Computed values

titanium sulfide TiS (P-6m2) by MS2 => volume per atom 14.8 A^3/atom; vs experiment: TiS (R-3m): volume = 14.86 Å³/atom (diffraction)
In4HgSeTeS (P2/m), 1 + 1 superlattice by DFT (PBEsol) => formation energy -0.29 eV/atom
niobium iridium platinum silicide Nb2IrPtSi2 (Pmc2_1), 1 + 1 superlattice by r2SCAN meta-GGA => volume per atom 15.0 A^3/atom
yttrium indium oxide YInO3 (P6_3/mmc) by DFT (PBEsol) => volume per atom 14.0 A^3/atom; vs experiment: YInO3 (P63cm): volume = 13.86 Å³/atom (diffraction)
BaSrAu3Al4As (Pmm2), 1 + 1 superlattice by HSE06 hybrid DFT => formation energy -0.62 eV/atom
Mo-Pt-Pd compound MoPt2Pd2 (C2/m) by EAM (force field) => volume per atom 15.2 A^3/atom
lanthanum copper zinc silicide LaCuZn2Si (Imm2) by DFT (PBEsol) => formation energy -0.45 eV/atom
Sr3Ca3SeTeS4 (C2), 2 + 2 superlattice by HSE06 hybrid DFT => volume per atom 27.4 A^3/atom
La-Sc-W-Fe compound LaScW2Fe2 (Pmna), 2 + 2 superlattice by v2-sregTM => net spin moment 0.20 μB/atom
hafnium zirconium nitride HfZr2N (Cmc2_1) by r2SCAN meta-GGA => length of lattice vector a 3.232 Å, cell length b 17.01 Å, cell parameter along the c axis 5.200 Å, density ρ 8.712 g/cc, mean nearest-neighbour (NN) spacing 2.241 Å, mean nearest-neighbour distance of Zr 2.291 Å
Zn3Ir3Co2 (Pmmm), 1 + 1 superlattice by MACE-MPA-0 (machine-learned potential) => bulk modulus B 187 GPa
NbSeSH (R3m), 1 + 1 superlattice by HSE06+D3(BJ) => calculated electronic band gap 1.87 eV